[HSE] SrMg3SiN4 [I41/a, tetragonal]: mean atomic volume = 12.4 Å³/atom [experimental value: volume 12.40 Å³/atom (293 K, diffraction)]
[r2SCAN0] Rb2TeI6 [Fm-3m, cubic]: formation energy from the elements = -0.90 eV atom⁻¹